Calculated properties

[HSE06] Ba2MnSnO6 (P-3m1, no. 164): net moment = 0.30 μB per atom
[LDA] ordered Mg0.75Zn0.25O (P-43m, no. 215): volume = 11.5 Å³ per atom
[GGA-PBEsol] HfZr2N3 (P-3m1), Ta substituting for Zr, 12.5% Ta: lattice constant a = 3.190 Å, lattice constant c = 7.842 Å, mean distance from the doped site to its 6 nearest neighbours = 2.231 Å, change in volume per atom = -1.100 %
[LDA] InS (P-6m2), sheet, 3 layers: cleavage energy = 0.18 J/m²
[GGA-PBEsol] BiSbRuFeO6 (R3, no. 146): density = 8.060 g/cm³, mean distance to the nearest neighbour = 2.059 Å, lattice constant a = 5.585 Å, lattice constant c = 13.35 Å, mean distance from Bi to its 6 nearest neighbours = 2.375 Å, mean distance from Sb to its 6 nearest neighbours = 2.288 Å
[LDA] MoSi (P213, no. 198), (001) facet, 9.7 Å film: work function = 4.56 eV
[GGA-PBEsol] Zr2CN (Pmmm, no. 47), nitrogen-site sulfur, under +3% of biaxial strain in the (100) plane ({110} on the underlying cubic axes), 1 in 8: density of states within about 0.4 eV of the Fermi level = 0.269 states/eV per atom
[HSE06@PBE] GaAl2N3 (P3m1, no. 156), gallium-site boron (site 2 of 2), 1 in 8: calculated widest gap near the Fermi level = 4.273 eV, calculated gap between filled and empty levels = 4.273 eV [measured: GaAl2N3 (alloy, P63mc): band gap = 4.87 eV (film, optical transmittance and reflectance)]
[r²SCAN] AlSb (F-43m) (remark: doubtful: it includes the strain energy of another functional's geometry): energy of formation = -0.25 eV per atom [measured: formation enthalpy = -50.4 kJ/mol (298 K, tabulated standard enthalpy)]
[GGA-PBEsol] ordered Hf0.5Zr0.5O2 (P21, no. 4), neutral vacant oxygen site (site 3 of 4), 24-atom cell, from the pure elements: defect formation energy = 6.55 eV
[vdW-DF-cx] BiVC2 (P3m1), sheet, 1 layer: calculated band gap = 0.00 eV
[GGA-PBEsol] Th4AsP3Te4 (I-42m, no. 121) (remark: doubtful): density of states within about 0.4 eV of the Fermi level = 0.275 states/eV per atom
[RPBE] Ta2NbGe6 (C222, no. 21), (001) facet, 20.2 Å film: density of states at the Fermi level = 0.602 states/eV per atom
[WC] ordered Sn0.125Si0.875 (P-43m, no. 215), neutral vacant tin site, 32-atom cell (remark: doubtful: the moment doesn't fit the electron count, so bands are partly filled on this k-mesh): net spin moment of the cell = 0.645 μB, largest spin moment on one atom = 0.038 μB
[GGA-PBEsol] epsilon-Ag3Sn, (100) facet, 4.8 Å film: surface energy = 0.79 J/m²
[GGA-PBE] FeCoGaAl (P4mm, no. 99), gallium-site cadmium, 1 in 8: lattice constant a = 2.889 Å, lattice constant c = 5.788 Å, mean distance from the doped site to its 8 nearest neighbours = 2.578 Å, change in volume per atom = 1.851 %